Calculated properties

Compound & Symmetry & System & Method & Remark & Cell volume per atom [A^3/atom] & observed \\
\hline
Si₃Ge₂Sn & I-4m2, tetragonal & - & GFN1-xTB (tight binding) & - & 24.1 & - \\
MgCs₂H₄ & I4/mmm, tetragonal & +1.6% [100] uniaxial strain & SevenNet-l3i5+D3(BJ) (machine-learned potential) & - & 19.2 & unstrained MgCs2H4 (Pnma): volume = 23.59 Å³/atom (diffraction) \\
cinnabar (HgS) & P3221 & +3% biaxial strain in the (0001) plane & r²SCAN+D3(BJ) & - & 25.1 & unstrained HgS (P3221): volume = 23.55 Å³/atom (diffraction) \\
Ga₄InP₂Sb₃ & R3m, rhombohedral & - & DFT (LDA) & - & 25.8 & - \\
TiNb5C3 & R3 & - & DFT-PBEsol & - & 13.6 & - \\
HfCs₂Cl₄Br₂ & C2/m, monoclinic & - & DFT-PBEsol & - & 31.8 & - \\
AuCuSr₂O₄ & P4/mmm, tetragonal & - & DFT-PBEsol & - & 14.9 & - \\
MnCd₃Se₄ & R3m, rhombohedral & - & AM05 & not the ground state & 27.6 & - \\